First-principles data

## Cr2AlC MAX phase [P63/mmc]
BLYP results
remark: in its own antiferromagnetic order
net magnetic moment μ: 0.00 μB per atom

## NaMnF3 [Pnma]
revPBE+D3 results
remark: in its own antiferromagnetic order
net magnetic moment μ: 0.00 μB per atom

## orthorhombic CsCeCdSe3 [Cmcm]
vdW-DF2 results
remark: in its own antiferromagnetic order
net magnetic moment μ: 0.00 μB per atom

## Ba2NiWO6 [Fm-3m]
BLYP results
remark: in its own antiferromagnetic order
net magnetic moment μ: 0.00 μB per atom

## rhodochrosite (MnCO3) [R-3c]
optB88-vdW results
remark: in its own antiferromagnetic order
net magnetic moment μ: 0.00 μB per atom

## monoclinic K2FeGe3Se8 [P21]
hybrid DFT (HSE06) results
net magnetic moment μ: 0.00 μB per atom

## hcp Co [P63/mmc]
OFR2 results
net magnetic moment μ: 1.62 μB per atom
experiment: saturation moment per atom = 1.72 μB (single crystal, Magnetization curves down to 2.4 K)

## hexagonal Fe2BP3O12 [P63/m]
LAK results
remark: in its own antiferromagnetic order
net magnetic moment μ: 0.00 μB per atom

## alpha-CoI2
r2SCAN+rVV10 results
remark: in its own antiferromagnetic order
net magnetic moment μ: 0.00 μB per atom

## fluorite-type TbO2, 4f electrons in the valence
BLYP results
remark: in its own antiferromagnetic order
net magnetic moment μ: 0.00 μB per atom

## orthorhombic GdNi [Cmcm]
LAK results
net magnetic moment μ: 3.77 μB per atom
experiment: saturation moment per atom = 3.7 μB (bulk magnetization)

## CrP4 [C2/c]
r2SCAN+D3 results
remark: in its own antiferromagnetic order
net magnetic moment μ: 0.00 μB per atom

## Heusler Co2MnGe
r2SCAN+rVV10 results
net magnetic moment μ: 1.25 μB per atom
experiment: saturation moment per atom = 1.27 μB (magnetisation measurement)

## scheelite LiGdF4
B3LYP results
remark: in its own antiferromagnetic order
net magnetic moment μ: 0.00 μB per atom

## PbTaSe2 [P-6m2]
BLYP results
net magnetic moment μ: 0.00 μB per atom

## cubic perovskite KMnF3
LAK results
remark: in its own antiferromagnetic order
net magnetic moment μ: 0.00 μB per atom

## cubic Ru2MnGe [Fm-3m]
HSEsol results
remark: in its own antiferromagnetic order
net magnetic moment μ: 0.00 μB per atom

## C14 TaMn2
r2SCAN+D4 results
remark: in its own antiferromagnetic order
net magnetic moment μ: 0.00 μB per atom

## cubic Cr3Ir [Pm-3n]
vdW-DF3-opt2 results
remark: in its own antiferromagnetic order
net magnetic moment μ: 0.00 μB per atom

## orthorhombic Ba3Gd2P4S16 [Pbcn]
r2SCAN+rVV10 results
remark: in its own antiferromagnetic order
net magnetic moment μ: 0.00 μB per atom

## lacunar spinel GaV4Se8 [F-43m]
revTPSS results
net magnetic moment μ: 0.38 μB per atom
experiment: GaV4Se8 (rhombohedral lacunar spinel, R3m): saturation moment per atom = 0.06462 μB (single crystal, in a saturating field, SQUID magnetometry)

## cubic GdIn3 [Pm-3m]
DFT (r2SCAN) results
remark: in its own antiferromagnetic order
net magnetic moment μ: 0.00 μB per atom

## spinel CdCr2Se4 [Fd-3m]
r2SCAN+D4 results
net magnetic moment μ: 0.86 μB per atom
experiment: saturation moment per atom = 0.849 μB (spinel, single crystal, 4.2 K, flux grown)

## CoTiO3 [R-3]
BLYP results
remark: in its own antiferromagnetic order
net magnetic moment μ: 0.00 μB per atom

## ZrCl3 [P63/mcm]
r2SCAN-L results
net magnetic moment μ: 0.00 μB per atom

## szomolnokite (FeSO4·H2O) [C2/c]
vdW-DF3-opt2 results
remark: in its own antiferromagnetic order
net magnetic moment μ: 0.00 μB per atom

## green phase BaTm2CuO5
hybrid DFT (HSE06) results
remark: in its own antiferromagnetic order; 4f moments left out
net magnetic moment μ: 0.00 μB per atom

## eta-carbide-type Ti4Ni2O
revTPSS results
remark: in its own antiferromagnetic order
net magnetic moment μ: 0.00 μB per atom

## B2 YRh
r2SCAN+D3 results
net magnetic moment μ: 0.00 μB per atom

## ScRh3 [Pm-3m]
vdW-DF-cx results
net magnetic moment μ: 0.00 μB per atom

## KEuGeS4 [P21]
PBE0 results
net magnetic moment μ: 0.86 μB per atom

## Heusler Fe2MnSi
revPBE results
remark: in its own antiferromagnetic order
net magnetic moment μ: 0.00 μB per atom
experiment: saturation moment per atom = 0.65 μB (magnetization)